{"formula": "LiNbO2", "sg": "P63/mmc", "xc": "LAK", "remark": "doubtful: it includes the strain energy of another functional's geometry", "E_f [eV/atom]": -2.65}
{"formula": "dolomite CaMgC2O6", "sg": "R-3", "case": "at 3 GPa", "xc": "PBEsol", "a [Å]": 4.790, "cell parameter along the c axis [Å]": 15.56, "D_calc [g/cc]": 2.971, "average nearest-neighbor distance ⟨dNN⟩ [Å]": 1.472, "shortest Ca–X distance (X in the first shell) [Å]": 2.341, "longest Ca–neighbour distance in the first coordination sphere [Å]": 2.341, "experimental value": "CaMgC2O6 (dolomite, R-3) at ambient pressure: density 2.85 g/cm³; CaMgC2O6 (R-3) at ambient pressure: a = 4.811, c = 16.047 Å (diffraction)"}
{"formula": "MoZrSi2", "sg": "R-3m, #166", "case": "on the lattice of ZrTaSi2", "xc": "SevenNet-0 (machine-learned potential)", "remark": "doubtful: it relaxed to a cell whose proportions differ from the given one's by over 8%", "elastic constant C11 [GPa]": 125.8, "elastic constant C12 [GPa]": 109.4, "elastic constant C13 [GPa]": 121.3, "elastic constant C33 [GPa]": 114.3, "elastic constant C44 [GPa]": 68.70}
{"formula": "AlPd2Sc", "sg": "Fm-3m, #225", "case": "on the lattice of ScPd2Sn", "xc": "MS2", "D(E) averaged from about 0.2 eV below to about 0.2 eV above EF [states/eV per atom]": 0.486, "mean Fermi speed [10⁵ m/s]": 6.551}
{"formula": "cubic BaCl2", "xc": "SCAN", "calculated E_gap [eV]": 6.08}
{"formula": "cubic SrF2", "sg": "Fm-3m, #225", "xc": "r2SCAN+rVV10", "average volume per atom [Å³/atom]": 16.0, "experimental value": "volume 16.26 Å³/atom (diffraction)"}
{"formula": "B2 AlCo", "sg": "Pm-3m, #221", "xc": "PBEsol", "a [Å]": 2.823, "D_calc [g/cc]": 6.345, "average nearest-neighbor distance ⟨dNN⟩ [Å]": 2.444, "shortest Co–X distance (X in the first shell) [Å]": 2.444, "longest Co–neighbour distance in the first coordination sphere [Å]": 2.444, "experimental value": "a = 2.86 Å (CsCl type), density 6.04 g/cm³ (cubic, theoretical density)"}
{"formula": "Na", "sg": "Im-3m, #229", "case": "at 4 GPa", "xc": "PBEsol", "a [Å]": 3.781, "D_calc [g/cc]": 1.413, "average nearest-neighbor distance ⟨dNN⟩ [Å]": 3.274, "shortest Na–X distance (X in the first shell) [Å]": 3.274, "longest Na–neighbour distance in the first coordination sphere [Å]": 3.274, "volume change [%]": -25.53, "experimental value": "Na (Im-3m) at ambient pressure: density 0.971 g/cm³ (at STP); Na (bcc, Im-3m) at ambient pressure: a = 4.24 Å"}
{"formula": "L12 Al3Y", "xc": "PBEsol", "average volume per atom [Å³/atom]": 18.8}
{"formula": "GeSi3", "sg": "P-4m2", "case": "+1.5% shear strain between [110] and [001]", "xc": "PET-MAD-S 1.6 (machine-learned potential)", "strain energy [meV atom⁻¹]": 0.842, "τ_shear [GPa]": 0.911}
{"formula": "RuWSi", "sg": "F-43m, #216", "xc": "PET-OMAD-S (machine-learned potential)", "G_VRH [GPa]": 62.68, "Young's modulus (Voigt–Reuss–Hill average) [GPa]": 172.7, "elastic constant C11 [GPa]": 295.6, "elastic constant C12 [GPa]": 205.4, "elastic constant C44 [GPa]": 78.17, "polycrystalline Poisson's ratio ν (Hill average)": 0.378}
{"formula": "In2AlN3", "sg": "P-3m1", "xc": "HSE06@PBE", "calculated lowest direct band-gap energy E_dir [eV]": 2.210}
{"formula": "Li2IBr", "sg": "P4/mmm", "xc": "PBEsol", "B0 [GPa]": 25}
{"formula": "L21 AlNi2Nb", "xc": "PBEsol", "D(E) averaged from about 0.2 eV below to about 0.2 eV above EF [states/eV per atom]": 0.632, "mean Fermi speed [10⁵ m/s]": 3.153, "G_VRH [GPa]": 56.90, "Young's modulus (Voigt–Reuss–Hill average) [GPa]": 155.8, "elastic constant C11 [GPa]": 238.5, "elastic constant C12 [GPa]": 179.3}
{"formula": "VMoC2", "sg": "P-3m1, #164", "xc": "PET-OMAD-S (machine-learned potential)", "average volume per atom [Å³/atom]": 9.6}
{"formula": "Ca2PCl", "sg": "R-3m, #166", "xc": "PBEsol", "E_f [eV/atom]": -1.70}